Computed values

Formula; Symmetry; Case; measured; Theory; Remark; Result
monoclinic HfO2; P21/c; neutral O vacancy (4-fold site), 24-atom cell, Hf-rich; -; PET-OMat-S (machine-learned potential); -; formation energy 1.01 eV
insoluble anhydrite (CaSO4); -; (001) surface plane, film thickness 7.0 Å; -; LDA; doubtful: it includes the strain energy of another functional's geometry; surface energy 0.49 J/m2
rock-salt CsCl; Fm-3m; -; volume 43.24 Å³/atom (diffraction); r2SCAN+D3(BJ); -; volume 41.8 Å³/atom
Al2Sc2ZnMgO8; Imm2; -; -; PBEsol+U; doubtful: it includes the strain energy of another functional's geometry; energy of mixing from MgZnAl4O8 and MgZnSc4O8 in the F-43m structure 45.99 meV/atom
GaInSb2; Pmn21; -; -; MACE-MPA-0+D3(BJ) (machine-learned potential); -; volume 31.5 Å³/atom
Mo2W2Nb; I4mm; neutral Nb vacancy, supercell of 25 atoms; -; PBE; -; "mean outward shift of the defect site's first shell of neighbours -0.018 Å; largest shift of a host atom 0.021 Å"
MoO3-II; P21/m; sheet, 1 layer; MoO3 (Pnma): ionisation energy 9.5 eV; vdW-DF2; -; ionization energy 8.64 eV
TiGeSi; Fdd2; -; -; PBEsol; -; formation energy -0.57 eV/atom
Hg4CdSeTe4; R3m; (11-20) surface, 6.8 Å film; -; PBE+D3(BJ); -; electron affinity 3.68 eV
Hf3CN2; P-3m1; -; -; PBE; -; "lattice constant a 3.243 Å; lattice constant c 7.925 Å; density 13.24 g/cm³; mean distance to the nearest neighbour 2.272 Å; shortest distance between two atoms 2.266 Å"
gamma-AlNaO2; -; -; -; r2SCAN; -; calculated band gap 4.42 eV
SiGe; Cm; -; Si0.5Ge0.5 (alloy, amorphous): optical gap 1.45 eV (film, hydrogenated a-Si,Ge:H, about 50 at.% Ge, glow discharge, Tauc plot); r2SCAN; doubtful: the k-points may have missed a band edge, or a crossing of bands; "calculated widest gap near the Fermi level 0.830 eV; calculated gap between filled and empty levels 0.830 eV"
Ti2S3Se; P3m1; neutral S vacancy (site 3 of 3), 24-atom supercell, referenced to the pure elements; -; LDA; doubtful: it includes the strain energy of another functional's geometry; formation energy 2.96 eV
ZrY2SiO7; Cm; -; -; MACE-MPA-0 (machine-learned potential); -; volume 15.1 Å³/atom
FeCrCs2Cl6; C2/m; -; -; r2SCAN; doubtful: it includes the strain energy of another functional's geometry; formation energy -1.71 eV/atom
zinc-blende BiGa(110) slab; F-43m; film thickness 9.0 Å; -; PBEsol; -; "mean distance to the nearest neighbour 2.733 Å; distance between the film's outermost nuclei 7.353 Å; shortest distance between two atoms 2.723 Å"
Pb3Sn2Se4Te; I4mm; neutral Te-on-Pb antisite (next to 2 Se and 4 Te), supercell of 30 atoms; -; PBE; doubtful: the moment doesn't fit the electron count, so bands are partly filled on this k-mesh; calculated gap between filled and empty levels 0.000 eV
In2PAs; R-3m; -; -; PBEsol; -; formation energy -0.05 eV/atom
NiCoBr4; C2/m; -; -; LDA; -; largest spin moment on one atom 2.087 μB
GaIn3Se2S2; P3m1; -3% biaxial strain in the (0001) plane; -; PBE0@PBE; -; "calculated widest gap near the Fermi level 2.636 eV; calculated gap between filled and empty levels 2.636 eV"
B6PN5; P31m; -; -; PBEsol; -; "hole mass (harmonic mean over directions) 0.663 m_e; shear modulus (Hill average) 301.0 GPa; Young's modulus (Hill average) 687.1 GPa; highest zone-centre vibration of the computed cell 1064 cm⁻¹; energy of mixing from BN and BP in the P63mc structure 313.3 meV/atom; Poisson's ratio (Hill average) 0.141"
rock-salt CaS(001) slab; -; film thickness 11.3 Å; -; PW91; -; surface energy 0.43 J/m2
WZ InP(10-10) slab; -; film thickness 10.8 Å; -; PBEsol; -; "mean distance to the nearest neighbour 2.506 Å; distance between the film's outermost nuclei 8.930 Å; shortest distance between two atoms 2.446 Å"
SnSi4Ge5; Cm; Sb substituting for Si (site 1 of 4), 1 in 12; -; PBEsol; -; "lattice constant b 4.061 Å; mean distance from the doped site to its 4 nearest neighbours 2.652 Å; change in volume per atom 2.593 %"